## TlInSe (space group C2/m), +0.5% biaxial strain in the (001) plane
PBEsol results
density of states within about 0.2 eV of the Fermi level: 0.250 states/eV per atom
energy relative to the unstrained cell: 0.025 meV/atom
mean in-plane stress, positive in tension: 0.114 GPa

## C3H9ClSn (space group P21/m)
HSE06+D3 results
computed smallest direct gap: 6.057 eV

## Sr2NiO3I (space group P4/nmm)
r2SCAN+rVV10 results
formation energy: -2.23 eV/atom

## AsTe (space group C2/c), at 3 GPa
rev-vdW-DF2 results
density of states within about 0.4 eV of the Fermi level: 0.338 states/eV per atom

## Cs2Ca2H2Cl3F (space group Cmme)
r2SCAN+SOC results
remark: doubtful
hole mass (harmonic mean over directions): 3.142 m_e

## C18H8N4O2 (space group C2/m), at 1.5 GPa
DD-r2SCANH results
computed band gap: 3.65 eV

## Sn3S (space group P6322)
PBEsol results
remark: doubtful
density of states within about 0.2 eV of the Fermi level: 0.516 states/eV per atom

## Cu2SnTe3 (space group Imm2)
r²SCAN results
lattice constant a: 4.362 Å
lattice constant b: 12.99 Å
lattice constant c: 6.081 Å
density: 6.061 g/cm³
mean distance to the nearest neighbour: 2.610 Å
shortest distance from Cu to its first shell of neighbours: 2.571 Å
measured: a = 4.274, b = 12.833 Å (powder XRD, on the paper's own axes); Cu2SnTe3 (cubic, F-43m): density 6.29 g/cm³ (X-ray density from lattice parameters)

## Cu3CS4 (space group I-42m), +0.5% uniaxial strain along [001]
HISS results
remark: doubtful: the average over energy may be far from the value at the Fermi level itself, and can even change the other way
density of states within about 0.2 eV of the Fermi level: 0.543 states/eV per atom

## V2Au (space group C2/m), +1% biaxial strain in the (100) plane
r2SCAN+SOC results
density of states within about 0.2 eV of the Fermi level: 0.936 states/eV per atom

## HfVRuNi (space group P4mm), on the lattice of HfTiRuNi
TASK results
remark: doubtful
net magnetic moment: 0.55 μB/atom

## Li2MgSnTe4 (space group I-4)
BEEF-vdW results
hole mass (harmonic mean over directions): 0.436 m_e

## In3Ga5P5As3 (space group Pmm2)
MACE-MPA-0 (machine-learned potential) results
bulk modulus: 69 GPa

## SrIn6Zn4 (space group P-6m2)
vdW-DF-C09 results
remark: doubtful
density of states within about 0.4 eV of the Fermi level: 0.399 states/eV per atom

## C6H6AlIO2 (space group P-1)
r2SCAN+D3(BJ) results
remark: doubtful
hole mass (harmonic mean over directions): 2.581 m_e

## Mo4Ru3Al (space group Pmmm)
MACE-MPA-0 (machine-learned potential) results
remark: without LO-TO splitting
highest zone-center phonon frequency: 287 cm-1